When AuGaS2 (R-3m, no. 166) is calculated with DD-r²SCANH, the calculated band gap E_g is 1.64 eV. When AgAlO2 (3-layer polytype, R-3m) at ambient pressure is measured, the band gap is 3.2 eV (powder, diffuse reflectance). When delafossite AgAlO2 (R-3m) (at 3 GPa) is calculated with r2SCAN, the calculated band gap E_g is 1.91 eV. We ran HISS on ScAgSe2 (R3m, no. 160) and found that its calculated band gap E_g is 2.15 eV. When YZrIn4 (F-43m, no. 216) is calculated with HSE06, the calculated band gap E_g is 0.00 eV.